{"formula": "gamma-GaSe", "sg": "R3m, No. 160", "case": "2D slab, 2-layer", "xc": "HSE06@PBE", "ionization potential (IP) [eV]": 5.86, "experiment": "GaSe (phase not stated): ionisation energy = 5.4 eV"}
{"formula": "CoPtAl₂", "sg": "P4/mmm, No. 123", "xc": "GGA-PBE", "magnetic moment per atom [μB/atom]": 0.19}
{"formula": "B₃N₂P", "sg": "P3m1, No. 156", "case": "neutral B vacancy defect (next to 3 N), 24 atoms/cell", "xc": "GGA-PBE", "average DOS within approximately ±0.4 eV of the Fermi level [states/eV per atom]": 0.204}
{"formula": "SnGeO₄", "sg": "Cmmm, No. 65", "case": "(010)-oriented surface, 16.4 Å thick", "xc": "GGA-PBEsol", "mean nearest-neighbour distance [Å]": 1.933, "height difference between the highest and lowest nuclei in the film [Å]": 15.67, "minimum nearest-neighbour distance [Å]": 1.851}
{"formula": "Cd4S3Te", "sg": "Amm2", "case": "I substituting for S (site 2 of 2), 16.7% I", "xc": "GGA-PBE", "lattice parameter along the a axis [Å]": 4.427, "cell parameter along the b axis [Å]": 8.772, "unit-cell edge length c [Å]": 12.57, "average distance from the dopant site to its 4 nearest neighbors [Å]": 3.061, "volumetric strain based on volume per atom [%]": 7.216}
{"formula": "Y₄Ga₃AlN₈", "sg": "Pm, No. 6", "xc": "GGA-PBE", "m_h* (harmonic average over directions) [m_0]": 1.796}
{"formula": "InGaAlSb3", "sg": "Imm2", "case": "(100) surface, 8.9 Å film", "xc": "PBE+D3", "calculated bandgap energy [eV]": 0.64}
{"formula": "Sc2AlN3", "sg": "Immm", "case": "(001) surface, 13.9 Å film", "xc": "GGA-PBE", "electron affinity (EA) [eV]": 2.70}
{"formula": "TiTa", "sg": "Cmmm, No. 65", "case": "(100)-oriented surface, 6.5 Å thick", "xc": "EAM (force field)", "surface energy σ [J m⁻²]": 1.93}
{"formula": "spinel FeCr2S4", "sg": "Fd-3m", "case": "neutral Cr vacancy, 28-atom cell", "xc": "GGA-PBEsol", "average DOS within approximately ±0.4 eV of the Fermi level [states/eV per atom]": 0.538, "spin polarization around the Fermi energy [%]": 59.24, "net μ_spin per cell [μB]": 2.964, "maximum site-projected spin moment [μB]": 2.792}
{"formula": "In₂GaAlAs₄", "sg": "Cm, No. 8", "xc": "PET-OMAD-S (machine-learned potential)", "volume [Å3/atom]": 25.5}
{"formula": "Nb2VSi6", "sg": "C222", "case": "(001) surface, 6.5 Å film", "xc": "GGA-PBEsol", "mean nearest-neighbour distance [Å]": 2.527, "height difference between the highest and lowest nuclei in the film [Å]": 4.302, "minimum nearest-neighbour distance [Å]": 2.518}
{"formula": "cadmoselite (CdSe)", "xc": "r²SCAN", "remark": "doubtful: it includes the strain energy of another functional's geometry", "formation energy per atom [eV/atom]": -0.76, "experiment": "formation enthalpy = -136.6 kJ/mol (α, 298.15 K, emf)"}
{"formula": "Mo₂WS₅Se", "sg": "P3m1, No. 156", "xc": "rVV10+U", "calculated widest DOS gap near the Fermi level E_F [eV]": 0.701, "calculated E_LUMO − E_HOMO [eV]": 0.701}
{"formula": "LaLuTa₂O₈", "sg": "C2, No. 5", "xc": "LAK", "calculated widest DOS gap near the Fermi level E_F [eV]": 4.665, "calculated E_LUMO − E_HOMO [eV]": 4.665}
{"formula": "α-quartz GeO2", "sg": "P3221", "case": "(0001) surface, 9.5 Å film", "xc": "PBE+D3", "surface energy σ [J m⁻²]": 0.97}
{"formula": "zinc-blende TaC", "case": "(110)-oriented surface, 6.8 Å thick", "xc": "GGA-PBEsol", "surface energy σ [J m⁻²]": 2.40, "experiment": "TaC (phase not stated): mean surface energy = 1.29 J/m² (1373 K)"}
{"formula": "monoclinic HfO2", "sg": "P21/c", "case": "(010) surface, 7.7 Å film", "xc": "LDA", "remark": "doubtful: it includes the strain energy of another functional's geometry", "surface energy σ [J m⁻²]": 3.06}
{"formula": "K₄BePAs", "sg": "R3m, No. 160", "case": "neutral Be-on-P antisite, 28 atoms/cell", "xc": "PBE+D3", "remark": "doubtful: a missing or small moment may come from starting with too little spin, or none", "net μ_spin per cell [μB]": 0.000, "maximum site-projected spin moment [μB]": 0.000}
{"formula": "CdHfO₃", "sg": "Cm, No. 8", "case": "neutral H interstitial, 30-atom simulation cell, with respect to the elemental phases", "xc": "GGA-PBE", "formation energy E_f [eV]": 1.30}
{"formula": "Zr₂CSi", "sg": "Pmc2₁, No. 26", "case": "(010)-oriented surface, 5.0 Å thick", "xc": "GGA-PBEsol", "mean nearest-neighbour distance [Å]": 2.314, "height difference between the highest and lowest nuclei in the film [Å]": 3.886, "minimum nearest-neighbour distance [Å]": 2.207}
{"formula": "AlN", "case": "(10-10)-oriented surface, 10.8 Å thick", "xc": "GGA-PBEsol", "mean nearest-neighbour distance [Å]": 1.846, "height difference between the highest and lowest nuclei in the film [Å]": 8.937, "minimum nearest-neighbour distance [Å]": 1.775}
{"formula": "ZrN", "sg": "P6₃/mmc, No. 194", "xc": "GGA-PBEsol", "volume [Å3/atom]": 11.8, "experiment": "ZrN (Fm-3m): volume = 11.99 Å³/atom (diffraction)"}
{"formula": "Mo₄TeS₃Se₄", "case": "2D slab", "xc": "GGA-PBEsol", "remark": "doubtful", "electron affinity (EA) [eV]": 3.69}
{"formula": "Zn₅Se₂Te₃", "sg": "R3m, No. 160", "case": "(11-20)-oriented surface, 6.4 Å thick", "xc": "WC", "electron affinity (EA) [eV]": 3.40}
{"formula": "LaCu2Pt3", "sg": "Cmmm", "xc": "GGA-PBE", "average DOS within approximately ±0.4 eV of the Fermi level [states/eV per atom]": 0.443}
{"formula": "Fe₂PtNi", "sg": "Pmmm, No. 47", "case": "(110)-oriented surface, 8.5 Å thick", "xc": "GGA-PBEsol", "magnetic moment per atom [μB/atom]": 1.68}
{"formula": "Th₂Ga", "sg": "I4/mcm, No. 140", "xc": "PET-MAD-S 1.6 (machine-learned potential)", "formation energy per atom [eV/atom]": -0.47}
{"formula": "BaAg₂TiS₄", "sg": "I222, No. 23", "case": "(010)-oriented surface, 10.5 Å thick", "xc": "r²SCAN+SOC", "remark": "doubtful: it includes the strain energy of another functional's geometry", "surface energy σ [J m⁻²]": 0.28}
{"formula": "BaSrTiVO₆", "sg": "Pmmm, No. 47", "xc": "PET-OMat-S (machine-learned potential)", "volume [Å3/atom]": 12.5}
{"formula": "orthorhombic ZnGeN₂", "sg": "Pna2₁, No. 33", "case": "(100)-oriented surface, 10.9 Å thick", "xc": "MACE-MPA-0 (machine-learned potential)", "surface energy σ [J m⁻²]": 1.51}
{"formula": "CdSiCS", "sg": "P3m1", "case": "(11-20) surface, 5.0 Å film", "xc": "GGA-PBEsol", "mean nearest-neighbour distance [Å]": 2.014, "height difference between the highest and lowest nuclei in the film [Å]": 4.327, "minimum nearest-neighbour distance [Å]": 1.799}